Calculated properties

[r²SCAN+rVV10] Ba2MnS3 in Pnma, #62: m_h* along the heaviest direction = 20.45 mₑ, vertical energy spacing from the valence band edge to the next band below = 0.15 eV, minimum energy separation to the next conduction band for states near the CBM = 0.13 eV, smallest separation ΔE_min to the next band for near-edge hole states = 0.00 eV, absolute CBM offset between spin channels = 0.00 eV, depth of the highest opposite-spin valence state below the valence band maximum = 0.00 eV
[r²SCAN+rVV10] PdPtGe2Se2 in P21: signed distance to the hull of all other phases (positive above) = 26 meV atom⁻¹, E_coh per atom = 4.53 eV per atom
[r²SCAN+D4] NOF3 in Pnma: net spin moment = 0.00 μB per atom
[DFT-r2SCAN] C15 Laves phase BaPt2: hyperbolic bandwidth = 0.00 eV, C*_ab = 19, color coordinate L* = 82, a* value = -10, yellowness (b*) = 16, lowest plasma energy ħω_p over all polarisations = 3.37 eV
[DFT-r2SCAN] UReB4 in Cmmm: maximum local moment m_max = 1.32 μB, saturation magnetization = 0.00 T, absolute value of the spin polarization at E_F = 0.0 %, energy gain of the FM state over the most stable alternative spin configuration = -19 meV per magnetic atom
[rev-vdW-DF2] Ge2TeI2 in R-3m, #166: net spin moment = 0.00 μB per atom
[G0W0 with spin-orbit coupling] vacancy-ordered double perovskite Cs2TeI6: calculated electronic band gap = 2.02 eV [experimental value: optical gap = 1.52 eV (optical)]
[DFT-r2SCAN] CaHfN2 in P4/nmm, #129, no spin: cell volume per atom = 15.7 Å³/atom